Simulation summary

Within HSE06, Ca2Ta2O7 (space group C2/m) is found to have a theoretical E_gap of 6.22 eV. Within HSE06, W3CrO12 (space group Cm) (at 5 GPa) is found to have a theoretical E_gap of 2.21 eV. GdNi4Ga2Al (space group R-3m) was studied in HISS, where its theoretical E_gap equals 0.00 eV. MnNi3Pt (space group I4mm) (cell parameters taken from MnNi3Co) was studied in PBEsol+DMFT, where its theoretical E_gap equals 0.00 eV. SnSiO4 (space group P321) was studied in HSE06, where its theoretical E_gap equals 4.10 eV. Tl2MnF6 (space group P-3m1) was studied in PBEsol, where its theoretical E_gap equals 2.07 eV. Fe7Ni2 (space group P-31m) was studied in HISS, where its theoretical E_gap equals 0.00 eV. FePdSb (space group P4/nmm) (FM configuration) was studied in HSE12, where its theoretical E_gap equals 0.00 eV. C12H11Cl3CoN6 (space group P-1) (at 0.5 GPa) was studied in r²SCAN+SOC, where its theoretical E_gap equals 1.95 eV. Within PBEsol+D3(BJ), MgCdTe2 (space group P-4m2) is found to have a theoretical E_gap of 1.66 eV. Within LDA, Sr2TcO4 (space group I4/mmm) is found to have a theoretical E_gap of 0.00 eV. ordered GaTe0.5Se0.5 (space group P-6m2) was studied in PBE0, where its theoretical E_gap equals 1.65 eV. Measurements on GaTe0.5Se0.5 (alloy, monoclinic, C2/m) find a band gap of 1.8 eV (nanostructure, photoluminescence). Within HSE06, Rb2Se5 (space group C2/m) (on the lattice of K2Se5) is found to have a theoretical E_gap of 1.67 eV. Within r2SCAN, Cs2BaIrO4 (space group I-4m2) (remark: not the ground state) is found to have a theoretical E_gap of 1.03 eV. SiSn (space group I-4) was studied in LDA, where its theoretical E_gap equals 0.44 eV. In2Si2O7 (space group Fd-3m) (at 5 GPa) was studied in PBEsol, where its theoretical E_gap equals 2.08 eV. wurtzite CdS (space group P63mc) (+1% uniaxial strain along [1-100], other dimensions held) was studied in HSE06, where its theoretical E_gap equals 2.16 eV. Experimentally, unstrained CdS (P63mc) has a band gap of 2.5 eV. Y2GaAl4Si (space group Amm2) (+0.75% equibiaxial strain in (001)) was studied in HSE06, where its theoretical E_gap equals 0.00 eV. Within OFR2, Li5PTe (space group P4/mmm) (cell parameters taken from Li5PSe) is found to have a theoretical E_gap of 1.32 eV. Within r2SCAN, c-Hf3N4 (+1.2% uniaxial deformation along [111]) is found to have a theoretical E_gap of 1.36 eV. Experimentally, unstrained Hf3N4 (I-43d) has a band gap of 1.8 eV (at an unstated temperature, by x-ray absorption and emission). Within HSE06, Ca2NiCu3Ga4 (space group P-4m2) is found to have a theoretical E_gap of 0.00 eV. Within r²SCAN+D3(BJ), TiHfZrTaSe8 (space group Cm) is found to have a theoretical E_gap of 0.00 eV. La3CuSiSe7 (space group P63) was studied in HSE06, where its theoretical E_gap equals 2.28 eV. Within DD-r²SCANH, GeF4 (space group C2/c) (+1% equibiaxial strain in (010)) is found to have a theoretical E_gap of 13.17 eV.